First-principles data

Compound & Symmetry & System & Method & Mean atomic volume [Å3/atom] & experimental value \\
\hline
Ta3C2 & P4/mbm & - & mBEEF & 11.7 & - \\
NbWSi & Pmmn, no. 59 & - & optB88-vdW & 16.0 & - \\
Zn$_3$MgHg$_2$S$_6$ & Cm, no. 8 & - & PBEsol & 21.7 & - \\
MgNa$_2$SiTe$_4$ & I-42m, no. 121 & - & HSE06 & 29.5 & - \\
ZrHf$_2$S$_4$Se$_2$ & P3m1, no. 156 & - & optPBE-vdW & 24.3 & - \\
PbLi$_2$GeS$_4$ & I-42m, no. 121 & - & OFR2 & 20.3 & - \\
Ni$_5$Pt & P-6m2, no. 187 & +0.75% biaxial strain in the (0001) plane & LDA & 11.3 & - \\
Ga$_2$La & I4$_1$/amd, no. 141 & - & TPSS & 23.5 & Ga2La (P6/mmm): volume 23.72 Å³/atom (293 K, diffraction) \\
MoW$_2$NbB$_4$ & Amm2, no. 38 & - & PBEsol & 10.4 & - \\
AlRhRuHf & F-43m, no. 216 & - & PBEsol & 14.9 & - \\
AgPt$_4$La & P-6m2, no. 187 & - & r2SCAN+SOC & 19.0 & - \\
ordered IrPTe$_{0.75}$S$_{0.25}$ & R3, no. 146 & -1.5% biaxial strain in the (0001) plane & r²SCAN & 17.5 & - \\
Rh$_4$CuCoTi$_6$ & I4/mmm, no. 139 & - & BEEF-vdW & 14.8 & - \\
AgMnSc$_2$C & P4/mmm, no. 123 & +1% uniaxial strain along [001] & MACE-MPA-0 (machine-learned potential) & 15.9 & - \\
Zr$_2$S & P-3m1, no. 164 & - & GFN1-xTB (tight binding) & 24.8 & - \\
CoAgSe$_2$ & C2/m, no. 12 & - & PBEsol & 19.3 & - \\
PtNiGeSi & Pmm2 & at 7.5 GPa & HSEsol & 12.9 & - \\
L12 Pd$_3$Ti & - & -3% uniaxial strain along [111] & PBEsol & 14.3 & unstrained Pd3Ti (Pm-3m): volume 13.94 Å³/atom (diffraction) \\
ordered BaZr$_{0.5}$Ti$_{0.5}$O$_3$ & Fm-3m, no. 225 & - & PBEsol & 13.5 & - \\
RhAlCu4 & P4/mmm & - & PET-OMAD-S (machine-learned potential) & 12.1 & - \\
PbPdLa & P6$_3$mc, no. 186 & - & PET-OMAD-S (machine-learned potential) & 25.0 & - \\
Au5Sn & C2 & - & PBEsol & 17.9 & Au5Sn (R32): volume 17.88 Å³/atom (diffraction) \\
Al$_6$Rh$_4$TiTa & I4/mmm, no. 139 & - & HSE06 & 14.1 & - \\
SnSc$_2$GeO$_7$ & Cm, no. 8 & - & PBEsol & 13.3 & - \\
ordered Sn$_{0.25}$Ge$_{0.75}$Te & P3m1, no. 156 & - & vdW-DF3-opt2 & 31.5 & - \\
Sc4Ta4Sn3Ge & I4mm & - & HSE06 & 20.8 & - \\
TaZrSe$_2$Te$_2$ & P3m1, no. 156 & - & r2SCAN+rVV10 & 26.3 & - \\
SnGa$_4$Sb$_2$Se & I-42m, no. 121 & - & r²SCAN & 27.9 & - \\
PbGe$_2$Si$_5$ & Cm, no. 8 & - & r²SCAN & 22.8 & - \\
zinc tungsten oxide (ZnWO$_4$) & P2/c, no. 13 & +2% uniaxial strain along [010] & r²SCAN & 11.1 & unstrained ZnWO4 (P2/c): volume 11.07 Å³/atom (293 K, diffraction) \\
Zr$_2$HfO$_6$ & Cm, no. 8 & - & r²SCAN & 13.6 & - \\
BiGa$_4$Sb$_3$ & P-43m, no. 215 & - & optB88-vdW & 31.3 & - \\